Calculated properties

crystal & space group & system & method & result & experimental value \\
\hline
intermetallic ZrPt$_{3}$ & P6$_{3}$/mmc & - & r2SCAN & heat of formation -1.10 eV per atom & - \\
magnesium nickel silicide (MgNi$_{2}$Si$_{2}$) & I4/mmm & (001)-oriented surface, treated as non-magnetic & r2SCAN & E$_{surf}$ 1.43 J/m^2 & - \\
intermetallic YIr$_{3}$ & P6$_{3}$/mmc & - & r2SCAN & theoretical density 15.77 g cm⁻³; energy relative to competing phases 12 meV/atom; cohesive energy per atom 7.00 eV per atom; DOS at E$_{F}$ 0.83 per eV per atom & - \\
HgIn$_{4}$Ge$_{4}$Si$_{5}$As$_{6}$ & Cc & - & r2SCAN & ionisation energy of a hydrogen-like donor 2.1 meV; donor Bohr radius 195.3 angstrom & - \\
yttrium copper magnesium sulfide (YCuMg$_{3}$S$_{5}$) & P3m1 & - & HSE06 & calculated band gap 1.07 eV & - \\
cesium scandium sulfide (Cs$_{9}$Sc$_{20}$S$_{32}$) & P-3m1 & - & r²SCAN+rVV10 & volume per atom 24.6 Å3/atom & - \\
CsNa4Ca2Lu9O18 & C2/m & - & r2SCAN & net magnetization 0.00 Bohr magnetons per atom & - \\
La4IrCu2Si3HI & R3m & - & r2SCAN & net magnetization 0.03 Bohr magnetons per atom & - \\
orthorhombic monostrontium ruthenate & - & - & r2SCAN & calculated band gap 0.83 eV & band gap 0 eV (a metal, no gap) \\
intermetallic Y$_{2}$Au$_{2}$In & P4/mbm & - & r2SCAN & net magnetization 0.00 Bohr magnetons per atom & - \\
zirconium tantalum nitride (ZrTaN) & P4/nmm & - & r2SCAN & theoretical density 10.95 g cm⁻³; energy relative to competing phases 33 meV/atom; cohesive energy per atom 7.42 eV per atom; DOS at E$_{F}$ 0.47 per eV per atom & - \\
SrZr4C4O & P4/nmm & - & r2SCAN & theoretical density 6.20 g cm⁻³; energy relative to competing phases 93 meV/atom; cohesive energy per atom 7.09 eV per atom; DOS at E$_{F}$ 0.11 per eV per atom & - \\
m-hafnium(IV) oxide & - & - & r²SCAN+rVV10 & compression modulus 193 GPa & bulk modulus 195 GPa (X-ray diffraction under pressure) \\
Ti2WRu5B2 & P4/mbm & (211) surface & r2SCAN & E$_{surf}$ 3.11 J/m^2 & - \\
Mg16SnSi7O32 & Cm & - & r²SCAN0 & calculated band gap 6.71 eV & - \\
intermetallic LiCdBi & F-43m & interstitial H atom & r²SCAN+rVV10 & H binding energy (one added atom) -0.94 eV; lattice volume expansion due to a single hydrogen interstitial 8.5 Å³ & - \\
KIrTe3 & P21/m & - & r²SCAN+rVV10 & theoretical density 6.64 g cm⁻³; energy relative to competing phases 116 meV/atom; cohesive energy per atom 3.71 eV per atom; DOS at E$_{F}$ 0.23 per eV per atom & - \\
W$_{6}$TeI$_{10}$ & R32 & - & r²SCAN+rVV10 & volume per atom 34.8 Å3/atom & - \\
Cd2RuCl6 & C2/m & (001) surface & r²SCAN+rVV10 & E$_{vac}$ − E$_{VBM}$ 5.77 eV & - \\
TiTaGeSi$_{3}$ & C2 & - & r2SCAN & shear modulus μ 126 GPa; E-modulus 300 GPa & - \\
intermetallic PtZn$_{2}$Ga & P6$_{3}$/mmc & - & r²SCAN+rVV10 & heat of formation -0.46 eV per atom & - \\
Cu$_{2}$GeTe$_{2}$S & Imm2 & - & r2SCAN & compression modulus 61 GPa & - \\
intermetallic Ac$_{2}$Au & Pnma & (010)-oriented surface & r2SCAN & E$_{surf}$ 0.72 J/m^2 & - \\
NaMg$_{5}$Cr$_{4}$Si$_{5}$O$_{20}$(AsO$_{4}$) & I-4c2 & neutral O vacancy & r²SCAN+U & net moment change per monovacancy (ΔM$_{vac}$) 0.00 μ_B & - \\